Calculated properties

## Cd2Sn4Zn2O7N (Cm, no. 8), middle impurity pair
B3LYP results
remark: doubtful: it includes the strain energy of another functional's geometry
pair interaction energy (negative = attractive): -1.220 eV

## NiAs-type AlP (P63/mmc), (11-20) surface, 10.7 Å film
HSE06 results
near-Fermi-level density of states (DOS, window half-width ≈ 0.4 eV): 0.126 states/eV per atom

## Ti3VFe4 (P4/mmm, no. 123)
MACE-MPA-0 (machine-learned potential) results
remark: without LO-TO splitting
highest Γ-point phonon frequency: 344 cm^-1

## SbP5 (P21/m)
SG4 results
near-Fermi-level density of states (DOS, window half-width ≈ 0.4 eV): 0.139 states/eV per atom

## YCo2P2 (P-3m1, no. 164)
PBEsol results
near-Fermi-level density of states (DOS, window half-width ≈ 0.4 eV): 0.660 states/eV per atom

## FrCuCl3 (C2/c, no. 15)
HSE06 results
remark: doubtful
theoretical width of the largest electronic gap close to EF: 2.824 eV

## (010)-oriented Sr2CaIr surface (Pnma, no. 62), film thickness 9.7 Å
PBEsol results
near-Fermi-level density of states (DOS, window half-width ≈ 0.2 eV): 0.383 states/eV per atom

## MnSe (I-4m2), Cu substituting for Mn, 1 in 16
PET-OMat-S (machine-learned potential) results
remark: doubtful
ΔE_sub: 0.10 eV

## (010)-oriented PtNi2Ag3O6 surface (C2/m, no. 12), film thickness 13.5 Å
PBEsol results
magnetization M: 0.25 μB per atom

## (11-20)-oriented RbScGeBr6 surface (P312, no. 149), film thickness 3.5 Å
sX-LDA results
theoretical direct gap Eg,dir: 3.327 eV

## Sn2SO3 (R-3m, no. 166)
mTASK results
average electron effective mass: 0.38 m_e

## Fe5Si3 (P63/mcm, no. 193), Pd(Fe) (15-fold site), substituted fraction x = 1/20
r²SCAN results
ΔE_sub: -0.61 eV

## Fe6PdNi5 (Cmmm, no. 65)
PBEsol results
volume per atom: 11.2 Å^3/atom

## (001)-oriented Pt6Cu5As surface (Immm, no. 71), film thickness 17.6 Å
r²SCAN results
γ_surf: 2.06 J m⁻²

## (100)-oriented Ti4Nb4Rh surface (I4/mmm, no. 139), film thickness 9.6 Å
PBEsol results
γ_surf: 2.17 J m⁻²

## ThNCl (P4/nmm), Se substituting for Cl, 1 in 16
HISS results
theoretical width of the largest electronic gap close to EF: 3.855 eV
theoretical gap between the highest occupied and lowest unoccupied levels: 0.000 eV
net spin magnetisation per cell: 1 Bohr magnetons
maximum atom-resolved spin moment: 0.259 Bohr magnetons
expt.: undoped ThNCl (P4/nmm): band gap = 3.79 eV (UV-vis diffuse reflectance)

## SmN (Fm-3m)
HSE06 results
remark: doubtful: the run may have ended in a false, metastable or unconverged electronic or spin state
theoretical E_gap: 0.00 eV
expt.: SmN (Fm-3m): optical gap = 1.3 eV (give or take 0.1, at an unstated temperature, by optical reflection and transmission, on a polycrystalline film)

## TaPd2Cu (I4/mmm, no. 139), V(Pd) (q = 0), 32-atom simulation cell
PBEsol results
near-Fermi-level density of states (DOS, window half-width ≈ 0.4 eV): 0.544 states/eV per atom

## (110)-oriented RuPt4Pd surface (P4/mmm, no. 123), film thickness 3.9 Å
r²SCAN results
theoretical E_gap: 0.00 eV

## ordered MgIn0.8Ga0.2 (P4/mmm, no. 123), Pb(In) (site 2 of 2), substituted fraction x = 1/16
r²SCAN results
a-axis length: 3.215 Å
lattice constant c: 21.32 Å
average distance from the dopant site to its 12 nearest neighbors: 3.210 Å
relative change in volume per atom: 0.718 %

## κ-carbide Co3AlC, Co(Al) (q = 0), 35-atom simulation cell
PBEsol+DMFT results
largest persistent d-electron local moment in the paramagnet: 1.821 Bohr magnetons
largest instantaneous d-shell magnetic moment: 1.945 Bohr magnetons

## TaMo3Se6Te2 (P-6m2, no. 187), In(Mo) (site 2 of 2), 11.1% In doping
rMS-RPBEl results
near-Fermi-level density of states (DOS, window half-width ≈ 0.4 eV): 0.436 states/eV per atom

## minium (Pb3O4), Sr(Pb) (6-fold site), substituted fraction x = 1/12
DD-r²SCANH results
remark: doubtful: the moment doesn't fit the electron count, so bands are partly filled on this k-mesh
theoretical width of the largest electronic gap close to EF: 1.746 eV
theoretical gap between the highest occupied and lowest unoccupied levels: 0.000 eV
net spin magnetisation per cell: 1 Bohr magnetons
maximum atom-resolved spin moment: 0.093 Bohr magnetons
expt.: undoped Pb3O4 (P42/mbc): band gap = 2.1 eV (powder, optical)

## Cu4Te2S (P21/m, no. 11), V(Cu) (q = 0) (site 2 of 3), 28-atom simulation cell
SG4 results
near-Fermi-level density of states (DOS, window half-width ≈ 0.4 eV): 0.511 states/eV per atom